{"formula": "hexagonal Ge₃C", "sg": "P6₃mc, No. 186", "case": "(112̄0) facet, 5.5-Å-thick slab", "xc": "PBE", "calculated band-gap energy [eV]": 0.00}
{"formula": "hexagonal GaN", "case": "(101̄0) facet, 5.5-Å-thick slab", "xc": "r²SCAN", "calculated band-gap energy [eV]": 2.38, "measured": "bulk GaN (P63mc): band gap 3.34 eV"}
{"formula": "AgCuAl₂", "case": "slab model of the (110) surface, slab thickness of about 8 Å", "xc": "PBE", "calculated band-gap energy [eV]": 0.00}
{"formula": "ZrO₂", "case": "slab model of the (010) surface, slab thickness of about 8 Å", "xc": "revPBE", "calculated band-gap energy [eV]": 2.00}
{"formula": "cubic K₄ICl₃", "sg": "Pm3̄m, No. 221", "xc": "PBE0", "calculated band-gap energy [eV]": 6.51}
{"formula": "trigonal Ga₂AlSb₃", "sg": "P3m1, No. 156", "case": "(112̄0) facet, 8.8-Å-thick slab", "xc": "HSE06@PBE", "calculated band-gap energy [eV]": 1.21}
{"formula": "rhombohedral SnGeSSe", "sg": "R3m, No. 160", "case": "(112̄0) facet, 6.0-Å-thick slab", "xc": "r²SCAN+rVV10", "calculated band-gap energy [eV]": 0.93}
{"formula": "hexagonal SiSn", "sg": "P6̄m2, No. 187", "case": "(0001) facet, H-passivated thin film, t = 20.9 Å", "xc": "PBEsol", "calculated band-gap energy [eV]": 0.17}
{"formula": "SnGeS₄", "case": "ultrathin sheet", "xc": "HSE03", "calculated band-gap energy [eV]": 1.62}
{"formula": "rhombohedral BaTiO₃", "sg": "R3m, No. 160", "xc": "PBEsol0", "calculated band-gap energy [eV]": 4.73, "measured": "BaTiO3 (perovskite, P4mm): band gap 3.3 eV (approximate)"}
{"formula": "orthorhombic Ga₂NP", "sg": "Pmn2₁, No. 31", "case": "(1 0 0) facet, 3.5-Å-thick slab", "xc": "PBEsol", "calculated band-gap energy [eV]": 2.61}
{"formula": "tetragonal Sc₂S₂Se", "sg": "I4̄m2, No. 119", "case": "(1 0 0) facet, 3.8-Å-thick slab", "xc": "r²SCAN+D3(BJ)", "calculated band-gap energy [eV]": 1.79}
{"formula": "orthorhombic Nb₂CN", "sg": "Imm2, No. 44", "case": "(1 0 0) facet, 7.4-Å-thick slab", "xc": "r²SCAN", "calculated band-gap energy [eV]": 0.00}
{"formula": "3R-WS₂", "sg": "R3m, No. 160", "xc": "PBE0@PBE", "calculated band-gap energy [eV]": 2.00, "measured": "optical gap 2.07 eV (3R)"}
{"formula": "cubic Ag₃Pt", "sg": "Pm3̄m, No. 221", "case": "(1 1 1) facet, 6.9-Å-thick slab", "xc": "LDA", "calculated band-gap energy [eV]": 0.00}
{"formula": "tetragonal Zn₅SeTe₄", "sg": "I4̄, No. 82", "case": "(1 0 0) facet, 14.2-Å-thick slab", "xc": "HSE06@PBE", "calculated band-gap energy [eV]": 2.05}
{"formula": "γ-InSe", "xc": "HSE06@PBE", "calculated band-gap energy [eV]": 0.85, "measured": "band gap 1.26 eV (γ, single crystal, 300 K, direct)"}
{"formula": "orthorhombic CdHgZnTe₃", "sg": "Imm2, No. 44", "case": "(0 1 0) facet, 4.5-Å-thick slab", "xc": "GLLB-SC", "calculated band-gap energy [eV]": 2.59}
{"formula": "Ca2VN3", "sg": "C2/c", "xc": "PBE", "calculated band-gap energy [eV]": 1.73}
{"formula": "rhombohedral AlBN₂", "sg": "R3m, No. 160", "case": "(112̄0) facet, 8.5-Å-thick slab", "xc": "PW91", "calculated band-gap energy [eV]": 2.37}
{"formula": "monoclinic AgPt₃Au₂", "sg": "C2, No. 5", "case": "(1 0 0) facet, 9.3-Å-thick slab", "xc": "rev-vdW-DF2", "calculated band-gap energy [eV]": 0.00}
{"formula": "Mo2SSe3", "sg": "Cm", "xc": "PBE+D3(BJ)", "calculated band-gap energy [eV]": 0.72}
{"formula": "tetragonal KBiS₂", "sg": "P4/mmm, No. 123", "case": "(1 1 0) facet, 17.8-Å-thick slab", "xc": "HSE03", "remark": "doubtful: the step to a band edge, which was taken from another method's bands, may not hold here", "calculated band-gap energy [eV]": 0.41, "measured": "KBiS2 (R-3m): optical gap 1.55 eV (at room temperature, by diffuse reflectance, on a powder)"}
{"formula": "orthorhombic SnSi₃", "sg": "Fmm2, No. 42", "xc": "optB88-vdW", "calculated band-gap energy [eV]": 0.20}